We ran GGA-PBEsol on MgO [Fm-3m] (-2.4% biaxial strain in the (001) plane) and found that its volume is 9.1 Å³/atom. In experiments on unstrained MgO (Fm-3m), the volume is 9.34 Å³/atom (296 K, diffraction).